Q: What does TASK give for rhombohedral CsLuS2 in R-3m, no. 166?
A: The calculated minimum vertical band gap is 4.281 eV.

Task: estimate the HSE06@PBE result for trigonal InGaAlP3 in P3m1, no. 156 (under uniaxial strain of -2.25% in the [1-100] direction).
Answer: calculated minimum vertical band gap 1.698 eV

Q: What does GW (G₀W₀@PBE) give for hexagonal PbSiC2 in P6_3mc, no. 186?
A: The calculated minimum vertical band gap is 1.238 eV.

Q: What does PBE0@PBE give for trigonal GaAl2N3 in P3m1, no. 156 (+1% (0001) biaxial strain)?
A: The calculated minimum vertical band gap is 4.700 eV.
Experiment gives GaAl2N3 (alloy, P63mc) a band gap of 4.87 eV (film, optical transmittance and reflectance).

Task: estimate the MS2 result for trigonal ordered GaTe0.25Se0.75 in P3m1, no. 156.
Answer: calculated minimum vertical band gap 0.834 eV

Q: What does PBEsol+D3(BJ) give for an ultrathin sheet of InGaSSe (uniaxial ΔL/L_0 = +4.8% along the in-plane direction orthogonal to a shortest lattice vector)?
A: The calculated minimum vertical band gap is 1.146 eV.

Task: estimate the GW (G₀W₀@PBEsol) result for cubic PbTiO3 in Pm-3m, no. 221 (relaxed from Pmmm).
Answer: calculated minimum vertical band gap 3.106 eV

Q: What does HSE06 give for sulvanite Cu3VS4 in P-43m?
A: The calculated minimum vertical band gap is 2.472 eV.

Task: estimate the HSE03 result for orthorhombic LuScO3 in Pnma, no. 62 (same cell size and shape as GdScO3).
Answer: calculated minimum vertical band gap 5.915 eV

Task: estimate the PBE result for rhombohedral La2PbSnO6 in R-3, no. 148.
Answer: calculated minimum vertical band gap 2.982 eV

Task: estimate the PBE+D3(BJ) result for rhombohedral Bi2Sb2Se3Te3 in R3m, no. 160 ((0001) plane strained biaxially by +2%, remaining dimensions unchanged).
Answer: calculated minimum vertical band gap 0.207 eV

Q: What does HSE06@PBE give for orthorhombic NaLiTa2O6 in Pmm2, no. 25?
A: The calculated minimum vertical band gap is 4.196 eV.

Task: estimate the B3LYP result for Na2NiO2 in Immm (+2% uniaxial strain along [100]).
Answer: calculated minimum vertical band gap 3.897 eV

Q: What does HSE06@PBE give for monoclinic TaNbO5 in P2_1/m, no. 11?
A: The calculated minimum vertical band gap is 3.981 eV.

Task: estimate the PBE0@PBE result for tetragonal Rb5PI2 in P4/mmm, no. 123.
Answer: calculated minimum vertical band gap 1.984 eV

Q: What does WC give for rhombohedral SrMgOS in R3m, no. 160?
A: The calculated minimum vertical band gap is 2.244 eV.

Task: estimate the HSE06@PBE result for monoclinic ordered Mg0.5Zn0.5O in C2, no. 5 (under uniaxial strain of +1.5% in the [010] direction).
Answer: calculated minimum vertical band gap 3.659 eV
Experimentally, Mg0.5Zn0.5O (alloy, P63mc) has a band gap of 4.5 eV (film).

Task: estimate the HSE06 result for an ultrathin sheet of In2GaAlSe6 (in-plane strain: +6%, biaxial).
Answer: calculated minimum vertical band gap 1.931 eV

Task: estimate the r2SCAN result for monoclinic Pb3ZrHf2O9 in Cm, no. 8.
Answer: calculated minimum vertical band gap 3.527 eV

Task: estimate the HSEsol result for rhombohedral Ga2Al2P3As in R3m, no. 160.
Answer: calculated minimum vertical band gap 2.130 eV

Task: estimate the HSE06@PBE result for hexagonal CsTaS3 in P6_3mc, no. 186 ((0001) plane strained biaxially by +2%, remaining dimensions unchanged).
Answer: calculated minimum vertical band gap 1.351 eV

Task: estimate the HSE06 result for orthorhombic KLaTi2O6 in Amm2, no. 38.
Answer: calculated minimum vertical band gap 3.603 eV

Q: What does B3LYP give for wurtzite GaN in P63mc?
A: The calculated minimum vertical band gap is 3.625 eV.
In the lab, GaN (P63mc) shows a band gap of 3.39 eV (bulk).

Task: estimate the vdW-DF-C09 result for monoclinic In5Al3P7As in Cm, no. 8 (-1.5% (001) biaxial strain).
Answer: calculated minimum vertical band gap 1.338 eV